Computed values

formula  space group  case  theory  remark  result  measured
Ga$_{2}$In$_{2}$N$_{7}$Sc$_{3}$  R3m  -  PBEsol  -  calculated smallest direct gap 1.969 eV  -
Cu$_{2}$Se$_{4}$Si  I$\bar{4}$2m  -  SevenNet-0 (machine-learned potential)  -  enthalpy of formation -0.25 eV/atom  -
AuPdV$_{2}$  P4/mmm  -  MS1  -  mean atomic volume 14.3 Å3/atom  -
Ag$_{2}$Rh$_{5}$  I4/mmm  -  r2SCAN+rVV10  -  electronic DOS in a window of about ±0.2 eV centered on the Fermi energy 1.098 states/eV per atom  -
Co$_{8}$Ta$_{3}$W  R3m  non-spin-polarized  r2SCAN  -  electronic DOS in a window of about ±0.4 eV centered on the Fermi energy 1.380 states/eV per atom; ΔE vs. the FM-initialized calculation 114.1 meV per Co atom  -
BaSc2Te4O12  P-1  -2.4% uniaxial strain along [100]  sX-LDA  -  calculated band gap 4.44 eV  -
BiO$_{3}$Ru  Pm$\bar{3}$m  cell parameters taken from CrBiO$_{3}$  r2SCAN  -  electronic DOS in a window of about ±0.4 eV centered on the Fermi energy 0.734 states/eV per atom  -
SrRuTeO6  P312  -  PBEsol  doubtful: the gap is so narrow that the bands may be crossed or inverted  calculated band gap 0.02 eV  -
BaGd$_{2}$S$_{3}$  C2/m  -  HISS  -  largest local spin magnetic moment μ$_{spin}$ 7.125 μ_B  -
CdGaN$_{3}$Si  Cc  cell parameters taken from ZnGaSiN$_{3}$  r2SCAN  -  calculated band gap 2.68 eV  -
LuNi$_{6}$Se$_{8}$  Fm$\bar{3}$m  -  r2SCAN  -  electronic DOS in a window of about ±0.4 eV centered on the Fermi energy 0.742 states/eV per atom; arithmetic mean of the Voigt and Reuss shear moduli 7.32 GPa; VRH Young's modulus 21.26 GPa; elastic stiffness constant C$_{11}$ 78.62 GPa; elastic stiffness constant C$_{12}$ 69.79 GPa; elastic stiffness constant C$_{44}$ 10.28 GPa  -
CeCuHf$_{2}$N$_{4}$  Cmcm  ε$_{biax}$ = +2.4% in the (001) plane  MACE-MPA-0 (machine-learned potential)  -  strain-induced change in total energy 16.07 meV per atom; mean in-plane stress (negative in compression) 8.381 GPa  -
C$_{6}$Si$_{2}$V$_{3}$W  P3m1  P3m1 configuration, 0% heteroatomic pairs  r2SCAN  -  calculated band gap 0.00 eV  -
CdLaPb  P6$_{3}$mc  -  PET-MAD-S 1.6 (machine-learned potential)  -  lowest optical phonon frequency at Γ (imaginary shown as negative) 33.56 cm-1  -
HfIn$_{2}$Nb$_{3}$  P1  -  r2SCAN  -  a 5.893 Å; unit-cell edge length b 5.898 Å; length of lattice vector c 7.253 Å; ρ 9.661 g/cm³; average distance from each atom to its closest neighbor 2.859 Å; shortest Hf nearest-neighbour distance 2.885 Å  -
Cl$_{5}$MoORb$_{2}$  I4mm  cell parameters taken from K$_{2}$MoOCl$_{5}$  HSE06  -  calculated band gap 2.61 eV  -
As$_{2}$Ga$_{4}$NP  R3m  -  vdW-DF2  -  electronic DOS in a window of about ±0.2 eV centered on the Fermi energy 0.071 states/eV per atom  -
FeMn$_{4}$Ni$_{4}$Pt  P4mm  biaxially strained by +1.6% in the (001) plane, cell otherwise fixed  PBEsol  -  magnetic moment per atom 1.97 μB per atom  -
AlPd$_{2}$Sn  P2$_{1}$/c  -2.4% uniaxial deformation along [001], cell otherwise fixed  PBEsol  -  uniaxial stress (tension positive) -4.907 GPa  -
LiLuS$_{2}$  R$\bar{3}$m  biaxially strained by -4.5% in the (0001) plane, cell otherwise fixed  DD-r2SCANH  -  calculated smallest direct gap 4.333 eV  -
BaO$_{6}$PbSn$_{2}$  Amm2  -  PBEsol  without LO-TO splitting  highest optical phonon frequency at Γ 722 cm-1  -
Zr₄MoCN₄  Imm2, #44  -  MACE-MPA-0 (machine-learned potential)  -  enthalpy of formation -1.37 eV/atom  -
Se  C2221  -3% uniaxial strain along [010], other dimensions held  HSE06+D3(BJ)  -  calculated smallest direct gap 2.003 eV; harmonic average of the effective mass of holes over crystal directions 0.791 mₑ  unstrained Se (P3221): smallest direct gap 1.95 eV (at an unstated temperature); unstrained Se (trigonal, P3121): hole mass 1.4 m_e (density-of-states)
Mg$_{4}$Se$_{5}$Sn  R$\bar{3}$m  -  MGGAC  -  calculated band gap 1.58 eV  -
C$_{14}$H$_{9}$I  Pnma  at p = 1.5 GPa  HSE06+D3(BJ)  doubtful  effective mass of electrons 1.32 mₑ  -
NaAg2TlSe2  P-3m1  -  TPSSh  -  mean atomic volume 24.4 Å3/atom  -
powellite (calcium molybdate)  -  -  HSE06  -  mean atomic volume 13.1 Å3/atom  volume 12.99 Å³/atom (298 K, diffraction)
Mg2TiPN4  Fmm2  -  vdW-DF-C09  -  magnetic moment per atom 0.00 μB per atom  -
In2GaAs3  C2/m  on the lattice of In2GaSb3  PBEsol  -  electronic DOS in a window of about ±0.4 eV centered on the Fermi energy 0.423 states/eV per atom  -
Au$_{2}$V  Cmcm  ε$_{biax}$ = -0.5% in the (001) plane  PBEsol  -  calculated band gap 0.00 eV  -
GeSSe$_{3}$W  Pm  -  HSE06  -  electronic DOS in a window of about ±0.2 eV centered on the Fermi energy 0.178 states/eV per atom  -
Mo$_{2}$Se$_{6}$Ti  P3m1  [1$\bar{1}$00]–[11$\bar{2}$0] shear strain: +3.6%  HSE06+D3(BJ)  -  calculated band gap 0.00 eV  -